We ran r²SCAN on aluminum sulfide (Al₂S₃) (space group R-3c) and found that its formation enthalpy is -1.2 eV per atom. Experiment gives Al2S3 (P61) a formation enthalpy of -724 kJ/mol (single crystal, 298 K).
We ran r²SCAN on niobium oxyphosphate (NbPO₅) (space group Pc) (spin polarization neglected) and found that its formation enthalpy is -2.7 eV per atom.
When Pd₂CuZn (space group Fm-3m) is calculated with PBEsol, the formation enthalpy is -0.4 eV per atom.
When Pt4Cd2Si (space group P4/mmm) is calculated with r²SCAN, the formation enthalpy is -0.5 eV per atom.
When NdPO4 (space group P6222) is calculated with r²SCAN, the formation enthalpy is -3.2 eV per atom. Experiment gives NdPO4 (monazite, P21/c) a formation enthalpy of -1965 kJ/mol (powder, 298.15 K, high temperature drop solution calorimetry).
When ThPdIn (space group P-62m) is calculated with r2SCAN+rVV10, the formation enthalpy is -0.8 eV per atom.
We ran r²SCAN on Hf₂BN (space group R-3m) and found that its formation enthalpy is -1.3 eV per atom.
When SrSbO₂Br (space group Cmcm) is calculated with HSE06, the formation enthalpy is -2.1 eV per atom.
We ran r²SCAN on CaYb₂Ga₂H₂ (space group I4/mmm) and found that its formation enthalpy is -0.6 eV per atom.
We ran r²SCAN on tantalum dioxide (TaO₂) (space group P2₁/c) and found that its formation enthalpy is -2.8 eV per atom.
We ran r2SCAN+rVV10 on Hg₂Mo₃Te₃ (space group Cmcm) and found that its formation enthalpy is -0.2 eV per atom.
We ran r²SCAN on Tl₂CuScCl₆ (space group Fm-3m) and found that its formation enthalpy is -1.6 eV per atom.
We ran r2SCAN+rVV10 on Rb₂PdC₂ (space group P-3m1) and found that its formation enthalpy is 0.0 eV per atom.
We ran r²SCAN on Ba₂Bi (space group R-3m) and found that its formation enthalpy is -0.9 eV per atom.
When GaBr₃Cl₆ (space group R-3) is calculated with rev-vdW-DF2, the formation enthalpy is -0.5 eV per atom.
We ran r²SCAN on Na2S2 (space group P21/c) and found that its formation enthalpy is -1.0 eV per atom. Measurements on Na2S2 (P-62m) find a formation enthalpy of -94.9 kcal/mol (298 K).
We ran r²SCAN on Sr₇Au₃ (space group P6₃mc) and found that its formation enthalpy is -0.5 eV per atom.
When HgCdBr₄ (space group I-4) is calculated with HSE06+D3, the formation enthalpy is -0.7 eV per atom.
We ran r²SCAN on CuBSeS (space group I2₁2₁2₁) and found that its formation enthalpy is -0.3 eV per atom.
We ran r2SCAN+rVV10 on KBiP2Se6 (space group P21) and found that its formation enthalpy is -0.5 eV per atom.
When ThSi₂N₄ (space group I-4) is calculated with r²SCAN, the formation enthalpy is -1.4 eV per atom.
When Sm2O2(SO4) (space group C2/c) is calculated with r²SCAN, the formation enthalpy is -2.9 eV per atom.
When SrCaS2 (space group R-3m) is calculated with r²SCAN, the formation enthalpy is -2.5 eV per atom.
When Li₂V₈Au₃H₇ (space group I4mm) is calculated with PBEsol, the formation enthalpy is -0.3 eV per atom.